When Ni2Au3CuSn6 (space group P-31m) (P-31m order with 33% unlike pairs) is calculated with PBEsol, the formation energy is -0.24 eV/atom.
We ran PBEsol+D3(BJ) on C7H7N5O2S (space group P-1) (at 3 GPa) and found that its calculated band gap is 3.45 eV.
When Ti5Ta4Co (space group P4/mmm, no. 123) is calculated with PBEsol+DMFT, the largest lasting moment of a d shell in the paramagnet is 0.257 μB, the largest instantaneous moment of a d shell is 1.635 μB and the mass enhancement of the quasiparticles is 1.160.
When Nb2Co3Al (space group P4/mmm) is calculated with vdW-DF-C09 (remark: doubtful: it includes the strain energy of another functional's geometry), the formation energy is -0.28 eV/atom.
When a two-dimensional crystal of indium(II) selenide (-0.8% uniaxial strain along a shortest lattice vector) is calculated with GLLB-SC, the mean electron effective mass is 0.20 m_e.
When BaP2O4H4 (space group Ccce, no. 68) (+1% uniaxial strain along [001]) is calculated with r2SCAN+D3(BJ), the longest distance from P to its first shell of neighbours is 1.512 Å.
When Co2AuSn (space group P4/mmm, no. 123) (+2% biaxial strain in the (100) plane) is calculated with PBEsol, the lowest optical phonon at the zone centre (negative if imaginary) is 81.45 cm⁻¹.
We ran GW (G0W0@HSE06) on ordered Ga0.75Al0.25P0.25As0.75 (space group Pmm2, no. 25) and found that its calculated band gap is 2.07 eV.
When SrNiPb2 (space group Cmcm, no. 63) (at 4.5 GPa) is calculated with r2SCAN, the longest distance from Sr to its first shell of neighbours is 3.832 Å and the change in volume is -6.981 %.
We ran r2SCAN on ordered Cd0.6Hg0.4S0.2Se0.8 (space group R3m, no. 160) and found that its volume is 28.5 Å³/atom.
We ran r2SCAN on SrMnSeO6 (space group P312) and found that its lowest optical phonon at the zone centre (negative if imaginary) is 128.9 cm⁻¹.
We ran MS-PBEl on PdLi6 (space group R-3m, no. 166) and found that its density of states within about 0.2 eV of the Fermi level is 0.354 states/eV per atom.
We ran HSE06 on Al2SnGeSb2Te8 (space group Pm) and found that its calculated smallest direct gap is 0.668 eV.
When ordered Hf0.5Ti0.5Br3 (space group Fm-3m, no. 225) is calculated with PBEsol+DMFT (remark: not the ground state), the largest lasting moment of a d shell in the paramagnet is 1.934 μB and the largest instantaneous moment of a d shell is 2.099 μB.
We ran PBEsol on PbHgSe2 (space group P-3m1, no. 164) and found that its energy relative to the P3m1 structure is 47.71 meV/atom.
We ran SevenNet-l3i5 (machine-learned potential) on Sn4O5 (space group C2/m, no. 12) and found that its volume is 16.2 Å³/atom.
When Ca2AlNbO6 (space group Fm-3m) is calculated with BEEF-vdW, the lowest optical phonon at the zone centre (negative if imaginary) is -186.0 cm⁻¹.
We ran PET-OMat-S (machine-learned potential) on Al4GaNP4 (space group Imm2, no. 44) (-1% uniaxial strain along [001]) and found that its volume is 18.6 Å³/atom.
We ran PBEsol on dialuminium titanium pentaoxide (space group Pnnm, no. 58) (at 10 GPa) (remark: doubtful) and found that its hole mass (harmonic mean over directions) is 3.129 m_e.
We ran LDA on GaBN2 (space group P-4m2, no. 115) (+2% uniaxial strain along [110], other dimensions held) (remark: doubtful: the result may have an error that comes from the set-up or the analysis) and found that its hole mass (harmonic mean over directions) is 0.557 m_e.
When CuSnGeO5 (space group C2/c, no. 15) is calculated with r2SCAN, the mean distance from the Cu site to its 5 nearest neighbours is 2.304 Å.
We ran LDA on Ba2AlGaSn2H2 (space group P3m1) (remark: doubtful: it includes the strain energy of another functional's geometry) and found that its formation energy is -0.59 eV/atom.
We ran r2SCAN on Ge6SSe3Te2 (space group P3m1, no. 156) (+3% biaxial strain in the (0001) plane) and found that its calculated band gap is 0.73 eV.
When CrCu5 (space group P4/mmm, no. 123) is calculated with MACE-MPA-0 (machine-learned potential) (remark: not the ground state), the elastic constant C44 is 77.00 GPa, the Poisson's ratio (Hill average) is 0.367, the longitudinal speed of sound in a polycrystal is 4.537 km/s, the transverse speed of sound in a polycrystal is 2.078 km/s and the elastic Debye temperature is 304.1 K.
Measurements on CO2 (alpha-CO2 (cubic), Pa-3) find a highest zone-centre phonon of 2344 cm⁻¹ (film, 65 K, infrared transmission spectroscopy). We ran HSE06+D3 on carbon dioxide (space group P42/mnm, no. 136) (at 2 GPa) (remark: without LO-TO splitting) and found that its highest zone-center phonon frequency is 2436 cm-1.
When double perovskite Ba2CuOsO6 is calculated with PBEsol, the volume is 13.2 Å³/atom.
When PdAuSn4 (space group P4/mmm, no. 123) is calculated with LDA, the density of states within about 0.2 eV of the Fermi level is 0.383 states/eV per atom.
We ran PET-OMAD-S (machine-learned potential) on Sr2Al2Se5 (space group Ima2, no. 46) (remark: without LO-TO splitting) and found that its highest zone-center phonon frequency is 362 cm-1.
We ran PBEsol on RbHg2GaTe4 (space group I222) (on the lattice of RbHg2InTe4) (remark: doubtful) and found that its hole mass (harmonic mean over directions) is 0.860 m_e.
We ran HSE06 on TaNb2WSe8 (space group P-6m2, no. 187) and found that its calculated band gap is 0.00 eV.
When Mn3Zn11 (space group Immm, no. 71) (-3% biaxial strain in the (001) plane, other dimensions held) is calculated with MACE-MPA-0 (machine-learned potential), the energy relative to the unstrained cell is 16.61 meV/atom and the mean in-plane stress, positive in tension is -6.452 GPa.
We ran rVV10 on C26H8I2F14N2O4 (space group P-1, no. 2) (remark: doubtful: two programs disagree under rVV10) and found that its mean electron effective mass is 3.07 m_e.